compound	symmetry	method	result	experimental value
GaYO₃	R32	DFT-PBEsol	C44 60.00 GPa; VRH Poisson's ratio 0.335; longitudinal wave velocity of the polycrystalline aggregate 6.723 km/s; transverse acoustic velocity vT in polycrystalline form 3.349 km/s; Debye temperature ΘD from the average sound velocity 489.1 K	-
Sn₆Cu₃Au₂Pd	R3	PET-MAD-S 1.6 (machine-learned potential)	C44 34.01 GPa; highest Γ-point phonon frequency of the simulation cell 215.2 cm^-1; enthalpy of mixing ΔH_mix from the R3 end members AuCuSn₂ and PdCuSn₂ -5.838 meV/atom; VRH Poisson's ratio 0.365; longitudinal wave velocity of the polycrystalline aggregate 3.527 km/s; transverse acoustic velocity vT in polycrystalline form 1.628 km/s	-
GaLiO₂	P4/mmm	MACE-MPA-0 (machine-learned potential)	C44 138.9 GPa	-
CdTlIn3As4Se	R3m	MACE-MPA-0+D3(BJ) (machine-learned potential)	C44 13.96 GPa; highest Γ-point phonon frequency of the simulation cell 224.8 cm^-1; enthalpy of mixing ΔH_mix from the R3m end members CdIn₄As₄Se and CdTl₄As₄Se -4.122 meV/atom	-
ZnCd₂MgTe₄	I4̄	PET-OMat-S (machine-learned potential)	C44 20.49 GPa; VRH Poisson's ratio 0.319	-
In3P2As	I-4m2	PET-OMAD-S (machine-learned potential)	C44 39.01 GPa; VRH Poisson's ratio 0.295; longitudinal wave velocity of the polycrystalline aggregate 4.451 km/s; transverse acoustic velocity vT in polycrystalline form 2.398 km/s; Debye temperature ΘD from the average sound velocity 267.9 K	-
PdNiBiSb	P3m1	PET-OMat-S (machine-learned potential)	C44 39.09 GPa; VRH Poisson's ratio 0.362; longitudinal wave velocity of the polycrystalline aggregate 3.547 km/s; transverse acoustic velocity vT in polycrystalline form 1.652 km/s; Debye temperature ΘD from the average sound velocity 202.8 K	-
CsRb2TaO8	I-42m	DFT (LDA)	C44 7.91 GPa; highest Γ-point phonon frequency of the simulation cell 913.0 cm^-1; enthalpy of mixing ΔH_mix from the I4̄2m end members Rb₃TaO₈ and Cs₃TaO₈ 3.679 meV/atom; VRH Poisson's ratio 0.330; longitudinal wave velocity of the polycrystalline aggregate 3.481 km/s; transverse acoustic velocity vT in polycrystalline form 1.752 km/s	-
ZnHgSe₂	P6₃mc	PET-MAD-S 1.6 (machine-learned potential)	C44 17.78 GPa; VRH Poisson's ratio 0.334; longitudinal wave velocity of the polycrystalline aggregate 3.400 km/s; transverse acoustic velocity vT in polycrystalline form 1.696 km/s; Debye temperature ΘD from the average sound velocity 191.0 K	-
Ga₅PAs₄	R3m	PET-OMat-S (machine-learned potential)	C44 35.15 GPa; VRH Poisson's ratio 0.238; Vickers hardness HV from an empirical formula 6.014 GPa; longitudinal wave velocity of the polycrystalline aggregate 4.882 km/s; transverse acoustic velocity vT in polycrystalline form 2.863 km/s; Debye temperature ΘD from the average sound velocity 331.2 K	-
Al₅GaP₃As₃	P3m1	PET-OMAD-S (machine-learned potential)	C44 34.60 GPa; VRH Poisson's ratio 0.276; Vickers hardness HV from an empirical formula 5.940 GPa	-
Sn₂GeSeTe₂	P3m1	PET-OMat-S (machine-learned potential)	C44 19.07 GPa; VRH Poisson's ratio 0.265; longitudinal wave velocity of the polycrystalline aggregate 2.909 km/s; transverse acoustic velocity vT in polycrystalline form 1.646 km/s; Debye temperature ΘD from the average sound velocity 175.3 K	-
IrCo2Ni	P3m1	PET-OMat-S (machine-learned potential)	C44 84.32 GPa	-
Zr₃Si₃N₈	R3̄m	PET-OMat-S (machine-learned potential)	C44 49.79 GPa; highest Γ-point phonon frequency of the simulation cell 856.0 cm^-1; VRH Poisson's ratio 0.371; longitudinal wave velocity of the polycrystalline aggregate 7.592 km/s; transverse acoustic velocity vT in polycrystalline form 3.440 km/s; Debye temperature ΘD from the average sound velocity 517.4 K	-
Al₄Cu₂Ni	R3m	EAM (force field)	C44 29.72 GPa	-
GaAlNP	R3m	MACE-MPA-0 (machine-learned potential)	C44 39.64 GPa; VRH Poisson's ratio 0.291; Vickers hardness HV from an empirical formula 6.469 GPa; longitudinal wave velocity of the polycrystalline aggregate 6.271 km/s; transverse acoustic velocity vT in polycrystalline form 3.402 km/s; Debye temperature ΘD from the average sound velocity 449.5 K	-
FePtNi	P3m1	EAM (force field)	C44 44.56 GPa; VRH Poisson's ratio 0.372; longitudinal wave velocity of the polycrystalline aggregate 4.065 km/s; transverse acoustic velocity vT in polycrystalline form 1.835 km/s; Debye temperature ΘD from the average sound velocity 268.2 K	-
CuSnPF	P4/mmm	PET-MAD-S 1.6 (machine-learned potential)	C44 18.69 GPa; VRH Poisson's ratio 0.292	-
CuCo	P3̄m1	MACE-MPA-0 (machine-learned potential)	C44 49.01 GPa	-
Ti₂ZrC	P6₃/mmc	PET-OMAD-S (machine-learned potential)	C44 29.86 GPa	-
Bi₂Pt	I4/mmm	MACE-MPA-0 (machine-learned potential)	C44 5.54 GPa; VRH Poisson's ratio 0.406; longitudinal wave velocity of the polycrystalline aggregate 2.024 km/s; transverse acoustic velocity vT in polycrystalline form 0.806 km/s; Debye temperature ΘD from the average sound velocity 92.02 K	Bi2Pt (cubic beta phase, Pa-3): Debye temperature = 199 K (single crystal, calorimetric, relaxation calorimetry)
GaAlNi₈La₂	P6̄m2	PET-OMat-S (machine-learned potential)	C44 54.02 GPa; highest Γ-point phonon frequency of the simulation cell 355.5 cm^-1; enthalpy of mixing ΔH_mix from the P6̄m2 end members LaNi₄Al and LaNi₄Ga -0.064 meV/atom; VRH Poisson's ratio 0.314; longitudinal wave velocity of the polycrystalline aggregate 5.006 km/s; transverse acoustic velocity vT in polycrystalline form 2.607 km/s	-
chalcopyrite ZnSiAs₂	-	DFT-PBE	C44 55.01 GPa; VRH Poisson's ratio 0.240; longitudinal wave velocity of the polycrystalline aggregate 5.221 km/s; transverse acoustic velocity vT in polycrystalline form 3.052 km/s; Debye temperature ΘD from the average sound velocity 358.3 K	Debye temperature = 346.6 K (calorimetric, T to 0 K, heat capacity)
rhombohedral Bi2Se3	R-3m	DFT (LDA)	C44 40.28 GPa; VRH Poisson's ratio 0.264	-